Calculated properties

With GGA-PBEsol, we obtain for LaPbAlTiO$_6$ (F$\bar{4}$3m, No. 216) a computed smallest direct gap of 2.724 eV.
With GGA-PBE, we obtain for ReO3-type tungstia (+2.4% strain along the [111] axis, no transverse cell relaxation) (remark: without LO-TO splitting) a highest zone-center phonon frequency of 541 cm-1.
Calculations on K$_2$Sb$_2$Al$_2$O$_7$ (P$\bar{3}$m1, No. 164) (shear strain of +2.4% between the [1$\bar{1}$00] and [0001] directions) with r²SCAN+D3(BJ)-ATM yield a lowest optical phonon at the zone centre (negative if imaginary) of 48.83 cm⁻¹, a mean electronic relative permittivity of 3.042 and a long-wavelength refractive index (mean over directions) of 1.744.
With GW (G₀W₀@PBE), we obtain for HfZrO$_4$ (hafnium zirconate) (P$\bar{4}$m2, No. 115) ((001)-plane biaxial strain: +1.6%) a computed smallest direct gap of 5.628 eV.
Calculations on L12 PtFe$_3$ with PW91 yield a density of states within about 0.2 eV of the Fermi level of 1.178 states/eV per atom, a mean Fermi velocity of 3.134 10⁵ m/s, a spin polarisation near the Fermi level of -32.04 % and a largest spin moment on one atom of 2.586 μB. When it is measured, the ordered moment is 2.7 μB (ordered fcc, for Fe).
Calculations on NaBiSeTe (P3m1, No. 156) with PET-OMat-S (machine-learned potential) (remark: without LO-TO splitting) yield a highest zone-center phonon frequency of 194 cm-1.
With GGA-PBE, we obtain for RuIr3O8 (R-3) (-0.8% biaxial strain in the (0001) plane) a volume of 10 Å³/atom.
Calculations on YLuO$_3$ (P3m1, No. 156) ((0001)-plane biaxial strain: +3%) with LAK yield a volume of 14 Å³/atom.
With GGA-PBE, we obtain for Au$_2$PbS$_3$ (Cc, No. 9) (uniaxial strain ε = -0.5% along [010]) a volume of 35 Å³/atom.
Calculations on Sr$_2$LaTaAs$_4$ (C2/m, No. 12) with GGA-PBE yield a density of states within about 0.2 eV of the Fermi level of 0.205 states/eV per atom.
Calculations on Ca3PbSe (Pm-3m) (at 1 GPa) with rSCAN yield a volume of 32 Å³/atom.
Calculations on Li$_2$BiNbO$_6$ (R$\bar{3}$, No. 148) ((0001)-plane biaxial strain: +1%) with HSE06@PBE yield a computed smallest direct gap of 2.895 eV.
Calculations on FeNiB$_2$ (Pmn2$_1$, No. 31) ((001)-plane biaxial strain: +2.4%) with DFT-LDA (remark: doubtful) yield a density of states within about 0.2 eV of the Fermi level of 0.416 states/eV per atom.
Calculations on MoWO$_5$ (Amm2, No. 38) with PET-OMat-S (machine-learned potential) yield a volume of 14 Å³/atom.
Calculations on defect chalcopyrite zinc gallium sulfide (uniaxial strain ε = +1% along [100]) with r2SCAN meta-GGA yield a mean electron effective mass of 0.24 m_e.
Calculations on Al$_2$PAs (R3m, No. 160) with PET-MAD-S 1.6 (machine-learned potential) (remark: without LO-TO splitting) yield a highest zone-center phonon frequency of 413 cm-1.
Calculations on KPb$_2$Br$_5$ (I4/mcm, No. 140) with r2SCAN meta-GGA yield a computed smallest direct gap of 3.488 eV. In the lab, KPb2Br5 (monoclinic, P21/c) shows an optical gap of 3.46 eV (optical absorption edge).
Calculations on Y2C2N4O (C2/c) (-0.5% biaxial strain in the (001) plane) with GGA-PBE yield a volume of 12 Å³/atom.
Calculations on Sr$_2$CaTi$_3$O$_9$ (Cmmm, No. 65) (+2% strain along the [010] axis, no transverse cell relaxation) with DFT-LDA yield a mean distance to the nearest neighbour of 2.089 Å, a shortest distance from Ca to its first shell of neighbours of 2.718 Å and a longest distance from Ca to its first shell of neighbours of 2.738 Å.
Calculations on CaAgGe (P$\bar{6}$2m, No. 189) ((0001)-plane biaxial strain: +1.5%) with r2SCAN meta-GGA yield a density of states within about 0.2 eV of the Fermi level of 0.552 states/eV per atom, an energy relative to the unstrained cell of 3.129 meV/atom and a mean in-plane stress, positive in tension of 1.488 GPa.
With r2SCAN meta-GGA, we obtain for IrMoO$_5$ (Amm2, No. 38) ((001)-plane biaxial strain: -1.6%) a lattice constant a of 3.703 Å, a lattice constant b of 3.859 Å, a lattice constant c of 12.47 Å, a density of 6.861 g/cm³, a mean distance to the nearest neighbour of 1.865 Å and a shortest distance from Ir to its first shell of neighbours of 1.851 Å.
With MACE-MPA-0 (machine-learned potential), we obtain for Ir2CoNi5Si8 (Pm) a shear modulus (Hill average) of 75.16 GPa, a Young's modulus (Hill average) of 196.8 GPa, a Poisson's ratio (Hill average) of 0.309, a longitudinal speed of sound in a polycrystal of 5.882 km/s, a transverse speed of sound in a polycrystal of 3.092 km/s and an elastic Debye temperature of 441.3 K.
With GGA-PBEsol, we obtain for C16 Al$_2$Cu (under an applied pressure of 9 GPa) a change in volume of -6.852 %.
With GGA-PBE, we obtain for BaCaF$_2$Cl$_2$ (R$\bar{3}$m, No. 166) a formation energy of -2.9 eV/atom.